PET-OMAD-S+D3(BJ) (machine-learned potential) gives RuO$_4$ (ruthenium tetroxide) (C2/c) (-1% biaxial strain in the (100) plane) a volume of 15 Å³ per atom.
PET-OMat-S (machine-learned potential) predicts that K$_2$MgSSe$_3$Zr (C2/m) (C2/m order with 44% unlike pairs) has a volume of 26 Å³ per atom.
r²SCAN gives F$_6$GaH$_6$InN$_2$ (Cm) (+2% biaxial strain in the (001) plane) a volume of 10 Å³ per atom.
GGA-PBEsol predicts that RbKNaSb (P-6m2) has a volume of 39 Å³ per atom.
HSE predicts that CuNi$_2$Sc$_3$ (P$\bar{3}$m1) (-2.4% biaxial strain in the (0001) plane) has a volume of 16 Å³ per atom.
r²SCAN gives FeNa$_6$S$_4$ (P6$_3$mc) a volume of 21 Å³ per atom.
PET-MAD-S 1.6 (machine-learned potential) predicts that SnGe4Pb7 (P3m1) has a volume of 29 Å³ per atom.
OFR2 gives Cu$_5$Ta (P4/mmm) a volume of 12 Å³ per atom.
r²SCAN predicts that HfPTi (P$\bar{6}$2m) has a volume of 16 Å³ per atom.
SevenNet-0 (machine-learned potential) predicts that C$_4$MoSi$_2$Ta (P3m1) (at 6 GPa) has a volume of 12 Å³ per atom.
r²SCAN gives CuHfIn (P$\bar{6}$2m) (+0.5% biaxial strain in the (0001) plane) a volume of 18 Å³ per atom.
r²SCAN predicts that CuIn$_6$Sb$_2$ (P$\bar{6}$) has a volume of 26 Å³ per atom.
PET-OMat-S (machine-learned potential) gives HfNi$_2$PdSi$_4$ (Pm) (-1.2% uniaxial strain along [001]) a volume of 14 Å³ per atom.
As measured, C4H12F4O2S2Sn2 (P-1) at ambient pressure has a volume of 11.90 Å³/atom (100 K, diffraction). r2SCAN+D3(BJ) predicts that C4H12F4O2S2Sn2 (P-1) (at 6 GPa) has a volume of 9 Å³ per atom.
r2SCAN+D3(BJ) predicts that KOsOBr4 (C2/m) has a volume of 25 Å³ per atom.
PET-OMAD-S (machine-learned potential) gives BiSTe (C2/m) a volume of 30 Å³ per atom.